hexagonal Li3P [P63/mmc]
functional: r2SCAN
atomic volume: 14.8 A^3/atom
expt.: volume 14.63 Å³/atom (167 K, diffraction)